cubic nickel zirconium fluoride NiZrF6 in Fm-3m
functional: r2SCAN
magnetization M: 0.2 μ_B/atom

MgTe3 in P-421m
functional: PBEsol
average volume per atom: 33 Å³ per atom

monoclinic V3Mn3Pb2 intermetallic in Pm
functional: MACE-MPA-0 (machine-learned potential)
remark: without LO-TO splitting
maximum zone-center phonon frequency (no LO-TO splitting): 196 cm^-1

Rh in Fm-3m
functional: r2SCAN
total density of states (TDOS) at E_F: 1.240 states/eV per atom
mean magnitude of the group velocity on the Fermi surface: 6.409 10⁵ m/s
modulus of rigidity (Hill average): 165.8 GPa
E_VRH: 416.6 GPa
second-order elastic constant C11: 452.7 GPa
second-order elastic constant C12: 200.9 GPa
observed: shear modulus = 153 GPa, Young's modulus = 380 GPa (fcc, sample of hardness 135 HB), C11 = 413 GPa (fcc, 300 K), C12 = 194 GPa (single crystal)

trigonal Zn2Cd4S3Se3 in P3m1, biaxially strained by +1.5% in the (0001) plane
functional: PBE
lattice parameter a: 4.230 Å
lattice constant c: 20.41 Å
density ρ: 4.797 g cm⁻³
average distance from each atom to its closest neighbor: 2.534 Å
shortest center-to-vertex distance in the S coordination polyhedron: 2.359 Å
maximum first-shell bond length around sulfur: 2.583 Å

Ru2GaP in P21, -3% uniaxial strain along [001]
functional: MACE-MPA-0 (machine-learned potential)
strain energy E_s: 5.761 meV/atom
uniaxial stress (tension positive): -4.504 GPa

rhombohedral Sb3AsS3 in R3m
functional: rSCAN
remark: doubtful: it includes the strain energy of another functional's geometry
formation energy: -0.1 eV atom⁻¹

monoclinic palladium platinum germanide PdPtGe in Pm, under biaxial strain of +1.6% in the (010) plane, other dimensions fixed
functional: PBE
average distance from each atom to its closest neighbor: 2.561 Å
shortest center-to-vertex distance in the Pt coordination polyhedron: 2.504 Å
maximum first-shell bond length around platinum: 3.016 Å

rock-salt CrN in Fm-3m
functional: PBEsol
remark: not the ground state
second-order elastic constant C12: 94.94 GPa
second-order elastic constant C44: 60.16 GPa
largest single-site spin moment (m_max): 1.965 μ_B
Hill-averaged Poisson ratio: 0.306
longitudinal sound velocity v_l (polycrystalline): 7.156 km/s
isotropic aggregate V_S: 3.780 km/s
observed: ordered moment = 2.4 μB (for Cr, in the orthorhombic phase below the Néel point, by neutron diffraction); CrN (Fm-3m): Poisson's ratio = 0.22 (film)

rhombohedral lithium tantalum niobium oxide Li2TaNbO6 in R-3, biaxially strained by +1.2% in the (0001) plane
functional: PBEsol
strain energy E_s: 1.947 meV/atom
average in-plane normal stress (+ tensile, − compressive): 2.857 GPa

monoclinic titanium tin oxide TiSn2O6 in C2
functional: MACE-MPA-0 (machine-learned potential)
formation energy: -2.2 eV atom⁻¹

rhombohedral strontium lanthanum titanium oxide SrLa2TiO6 in R32
functional: LAK
directionally averaged hole effective mass (harmonic mean): 3.703 m_0

Ag4CuInSn2 in Pm, -3% biaxial strain in the (010) plane
functional: r2SCAN
average volume per atom: 19 Å³ per atom

Al5P4As in I-4, -1% biaxial strain in the (001) plane
functional: PBEsol
remark: without LO-TO splitting
maximum zone-center phonon frequency (no LO-TO splitting): 437 cm^-1

rhombohedral tantalum niobium molybdenum phosphide TaNbMoP3 in R3
functional: PBEsol
electronic DOS in a window of about ±0.2 eV centered on the Fermi energy: 0.419 states/eV per atom
modulus of rigidity (Hill average): 132.7 GPa
E_VRH: 330.4 GPa
second-order elastic constant C11: 316.3 GPa
second-order elastic constant C12: 118.5 GPa
second-order elastic constant C13: 171.1 GPa

Na2AgI3 in P-3m1, +1.6% biaxial strain in the (0001) plane, other dimensions held
functional: PBEsol
average distance from each atom to its closest neighbor: 3.130 Å
shortest center-to-vertex distance in the I coordination polyhedron: 3.049 Å
maximum first-shell bond length around iodine: 3.232 Å